Calculations on GeSe2 in I-42d, tetragonal with r²SCANh yield a calculated widest band gap in the vicinity of the Fermi level of 2.561 eV and a calculated E_LUMO − E_HOMO of 2.561 eV. In the lab, GeSe2 (amorphous) shows an optical gap of 2.24 eV (298 K, approximate).

With N12, we obtain for a neutral francium vacancy in FrHClBr in Pm, monoclinic (32-site supercell) a calculated widest band gap in the vicinity of the Fermi level of 4.641 eV and a calculated E_LUMO − E_HOMO of 0.000 eV.

With hybrid DFT (HSE06), we obtain for a substitutional gold impurity at the cadmium site in Cd2GeAs4 in Pnma, orthorhombic (1 in every 8 substituted) a calculated widest band gap in the vicinity of the Fermi level of 0.353 eV and a calculated E_LUMO − E_HOMO of 0.000 eV.

Calculations on MgV2O6 in C2/m, monoclinic with DD-r²SCANH (remark: doubtful: this method may have relaxed the cell to another structure than the given one) yield a calculated widest band gap in the vicinity of the Fermi level of 5.207 eV and a calculated E_LUMO − E_HOMO of 5.207 eV.

Calculations on a neutral nitrogen vacancy (next to 3 Al, 2 Sc and 1 Y) in YScAl2N4 in C2/m, monoclinic (32-site supercell) with vdW-DF-cx (remark: doubtful) yield a calculated widest band gap in the vicinity of the Fermi level of 0.360 eV.

With vdW-DF-cx+U+SOC, we obtain for 2H-CuAlO2 in P63/mmc a calculated widest band gap in the vicinity of the Fermi level of 2.492 eV and a calculated E_LUMO − E_HOMO of 2.492 eV.

Calculations on a neutral carbon antisite on the sulfur site in LiCNS in Pnma, orthorhombic (32-site supercell) with GW (G0W0 from r²SCAN) (remark: doubtful) yield a calculated widest band gap in the vicinity of the Fermi level of 3.803 eV.

With DFT (r2SCAN), we obtain for a substitutional tin impurity at the zinc site in kesterite Cu2ZnGeS4 in I-4, tetragonal (1 in every 5 substituted) a calculated widest band gap in the vicinity of the Fermi level of 0.748 eV and a calculated E_LUMO − E_HOMO of 0.748 eV. In experiments on undoped Cu2ZnGeS4 (I-4), the band gap is 2.25 eV (single crystal, spectroscopic ellipsometry at room temperature).